Computed values

r2SCAN run on K2LaO(AsO4) (Ima2) finished: computed min. direct gap = 3.62 eV
HSE06 run on LiScIn2Cl6 (Fm-3m) finished: computed min. direct gap = 4.31 eV
HSE06 run on rhombohedral BN finished: computed min. direct gap = 6.10 eV; vs measured: BN (hexagonal (h-BN), P63/mmc): smallest direct gap = 6.45 eV (film, doped, 300 K, photocurrent excitation spectroscopy)
HSE06 run on NaGa5Ti2O12 (Pbam) finished: computed min. direct gap = 4.56 eV
r2SCAN run on Cs3Na3Lu2F12 (Ia-3d) finished: computed min. direct gap = 6.05 eV
HSE06 run on Cs2TiF6 (P-3m1) finished: computed min. direct gap = 7.21 eV
r2SCAN run on K4ZnO2(O2) (C2/m) finished: computed min. direct gap = 1.95 eV
r2SCAN run on Cu2MgHfSe4 (Pm) finished: computed min. direct gap = 0.76 eV
HSE06 run on Li4(CN2)S (P4/mmm) finished: computed min. direct gap = 4.39 eV
r2SCAN+rVV10 run on BaPbS2 (P4/mmm) finished: computed min. direct gap = 1.38 eV
HSE06 run on Cd6Ti6TeO20 (P1) finished: computed min. direct gap = 3.73 eV, computed E_gap with SO coupling = 3.69 eV
HSE06 run on CaGa2N2 (R-3m) finished: computed min. direct gap = 2.35 eV, ρ = 5.22 g/cm^3
HSE06 run on MgCN2 (R-3m) finished: computed min. direct gap = 5.87 eV, ρ = 2.45 g/cm^3, energy above the convex hull of competing phases = -267 meV/atom
PBE run on Na2LiHSe2 (R3m) finished: computed min. direct gap = 2.47 eV
rev-vdW-DF2 run on Bi2Po2Te (R-3m) finished: computed min. direct gap = 0.05 eV
HSE06 run on RbPS3 (R3m) finished: computed min. direct gap = 2.55 eV